Calculated properties

| Compound | Symmetry | Functional | Mean atomic volume [Å³ per atom] | experiment |
|---|---|---|---|---|
| Pd5In4 | I4/mmm, tetragonal | r2SCAN meta-GGA | 17.1 | - |
| ZnAs2O4 | P42/mbc | r2SCAN meta-GGA | 14.3 | ZnAs2O4 (P21/c): volume 14.33 Å³/atom (diffraction) |
| Li3F5 | P42/m, tetragonal | DFT (PBE) | 10.6 | - |
| BaLaFeTiO6 | F-43m, cubic | r²SCAN+U | 12.5 | - |
| Gd2Zn6Ge3 | P-62m | DFT (PBE) | 18.5 | volume 18.29 Å³/atom (diffraction) |
| La2HfO5 | C2/c, monoclinic | r2SCAN meta-GGA | 15.2 | - |
| LuCuOSe | P4/nmm, tetragonal | r²SCAN+rVV10 | 15.5 | - |
| NaFeSe2 | Pna21, orthorhombic | r2SCAN meta-GGA | 26.5 | - |
| Y2B4O8(C2O4) | P-1, triclinic | r2SCAN meta-GGA | 12.1 | - |
| Y6Fe16Co7 | Fm-3m, cubic | r2SCAN meta-GGA | 14.9 | - |
| Ca2MgNi7B2 | R3m | r2SCAN meta-GGA | 12.5 | - |
| LiMg2Sn | F-43m, cubic | r2SCAN meta-GGA | 21.0 | - |
| KMn2InTe4 | I-42m, tetragonal | r²SCAN+rVV10 | 34.2 | - |
| SrCaSn | P-62m, hexagonal | DFT (PBE) | 35.5 | SrCaSn (Pnma): volume 35.12 Å³/atom (diffraction) |
| Mn2SnSe2S2 | Cmmm | r2SCAN meta-GGA | 21.4 | - |
| mercury(II) fluoride (HgF2) | P63/mmc, hexagonal | r2SCAN meta-GGA | 12.7 | HgF2 (Fm-3m): volume 14.17 Å³/atom (diffraction) |
| pyrite-type osmium disulfide | - | r2SCAN meta-GGA | 14.9 | volume 14.79 Å³/atom (diffraction) |
| TiFeCo2Al2 | P-3m1 | DFT (PBE) | 12.0 | - |
| Hf4ReCu3 | Im-3m, cubic | DFT (PBE) | 17.2 | - |
| Mo3N4Te7I4 | P1, triclinic | r²SCAN+rVV10 | 32.6 | - |
| Cs4PdPb4 | I-4 | r2SCAN meta-GGA | 52.4 | - |
| La2PtP2 | P63/mmc, hexagonal | r2SCAN meta-GGA | 23.8 | - |
| Mn9O10 | Cm, monoclinic | r²SCAN+U | 12.6 | - |
| Pt2NiGe | Fmmm, orthorhombic | r2SCAN meta-GGA | 13.9 | - |
| GdPtBi | F-43m | r2SCAN meta-GGA | 25.6 | - |
| CsSnBr2F | Cm, monoclinic | HSE06 hybrid DFT | 35.6 | - |
| SrAg2Se2 | I4/mmm, tetragonal | HSEsol | 22.8 | - |
| Zn2TlSb2 | I4/mmm, tetragonal | r2SCAN meta-GGA | 26.5 | - |
| Fe8AlGe3 | Pmm2, orthorhombic | r2SCAN meta-GGA | 12.6 | - |
| Tl2AgAuS2 | C2/c, monoclinic | r2SCAN meta-GGA | 26.1 | - |
| BaSiH6 | C2/c, monoclinic | DFT (PBE) | 11.1 | - |
| CaNiSn | P4/nmm, tetragonal | r2SCAN meta-GGA | 22.4 | - |